Simulation summary

In substituting for Ga in a sheet of GaBNP (1 in 8) was studied in HSE06 hybrid DFT, where its E_vac − E_CBM equals 3.7 eV.
Within HSE06 hybrid DFT, a neutral Rb vacancy (V(Rb)) in FeRbSe2 (space group C2/c) (32-atom cell) is found to have a calculated widest band gap in the vicinity of the Fermi level of 1.784 eV and a calculated HOMO-LUMO energy gap ΔE_HL of 0.000 eV.
A neutral Yb vacancy (V(Yb)) in cubic Laves phase Fe2Yb (24-atom cell) was studied in optB88-vdW (remark: 4f moments left out), where its spin polarisation in the vicinity of the Fermi level equals -45.63 %, its total spin moment m_s of the cell equals 33.43 Bohr magnetons and its maximum local spin moment equals 2.191 Bohr magnetons.
Within DFT-LDA, Co2Ge4Hf3(010) (space group C2/m) (4.0 Å film) (remark: doubtful: it includes the strain energy of another functional's geometry) is found to have a γ_surf of 1.9 J m⁻².
Within PBEsol+DMFT, a neutral P vacancy (V(P)) in Ag3MnO8P2 (space group P-1) (42-atom cell) is found to have a long-time d-shell moment in the paramagnet (maximum over sites) of 3.883 Bohr magnetons and a largest instantaneous d-electron local moment of 3.978 Bohr magnetons.
Experimentally, undoped CdS (P63mc) has a band gap of 2.42 eV. Ti replacing Cd (Ti(Cd)) in greenockite (cadmium monosulfide) (12.5% Ti) was studied in CAM-B3LYP (remark: doubtful), where its calculated widest band gap in the vicinity of the Fermi level equals 3.461 eV.
As4Rh4Se3Te (space group R3) was studied in HSE06 hybrid DFT, where its cell volume per atom equals 18 Å^3/atom.
AlMg3Pd (space group Pmmn) was studied in rev-vdW-DF2, where its mean density of states in a window of roughly ±0.4 eV centred on E_F equals 0.349 states/eV per atom.
Within AM05, a neutral Si vacancy (V(Si)) (4-fold site) in GaLa2Ni4Si3 (space group P-4m2) (30-atom cell, from the pure elements) (remark: doubtful: it includes the strain energy of another functional's geometry) is found to have a formation enthalpy of 3.1 eV.
Ag2Cu7(110) (space group Immm) (4.2 Å film) was studied in r2SCAN meta-GGA, where its γ_surf equals 1.4 J m⁻².
Cr2NbMoN4 (space group P3m1) was studied in r2SCAN meta-GGA, where its bulk modulus K equals 350 GPa.
In the lab, BiSeI (Pnma) shows an ionisation energy of 6.3 eV (approximate, BiOI contamination on sample surface). Within TASK, an atomically thin sheet of BiSeI (bismuth selenide iodide) (space group P21/m) (3 layers) is found to have a valence band maximum below the vacuum level of 6.4 eV.